Q: What does r2SCAN give for Pt16BiSb (C2/m)?
A: The atomic volume is 16.0 Å^3/atom.

Q: What does MACE-MPA-0 (machine-learned potential) give for AlMnPd6 (P4/mmm)?
A: The ΔEf is -0.44 eV per atom.

Task: estimate the r2SCAN result for HfI2Se (#160).
Answer: mh* (harmonic average over directions) 1.988 m_0

Q: What does PBEsol give for Cu3HgTe4 (#215)?
A: The ΔEf is 0.01 eV per atom.

Task: estimate the HSE06 result for Co2Mg3Y4 (#10) (+1.5% axial strain in the [100] direction).
Answer: calculated band gap 0.00 eV

Q: What does vdW-DF-cx give for Al2Cu4NbTi (#123)?
A: The average DOS within approximately ±0.4 eV of the Fermi level is 0.613 states/eV per atom, the spin polarization around the Fermi energy is 0.92 % and the max. atomic spin moment ms is 0.534 μ_B.

Q: What does MACE-MPA-0+D3(BJ) (machine-learned potential) give for Cl6InLa (#15)?
A: The ΔEf is -1.94 eV per atom.

Q: What does HSE06+D3 give for C12H10Cl2ZnN2O4 (P-1) (-1.5% uniaxial strain along [100])?
A: The atomic volume is 10.4 Å^3/atom.

Task: estimate the PBEsol result for AgAu3Cu3In (#187).
Answer: atomic volume 15.5 Å^3/atom

Task: estimate the MACE-MPA-0 (machine-learned potential) result for Cl2Yb (#58).
Answer: atomic volume 27.9 Å^3/atom
In experiments on Cl2Yb (Pbca), the volume is 25.61 Å³/atom (diffraction).

Q: What does PBEsol give for Co6TaTi (#225)?
A: The Poisson's ratio νH in the Hill approximation is 0.274, the polycrystalline longitudinal sound velocity is 6.397 km s⁻¹, the transverse wave speed cT in a polycrystalline solid is 3.568 km s⁻¹ and the θD^el is 527.8 K.

Q: What does PBEsol give for HfTiP (P-62m) (-0.5% uniaxial strain along [11-20])?
A: The average DOS within approximately ±0.2 eV of the Fermi level is 0.851 states/eV per atom, the energy difference ΔE with respect to the unstrained lattice is 0.326 meV atom⁻¹ and the axial stress under uniaxial loading (tensile positive) is -1.231 GPa.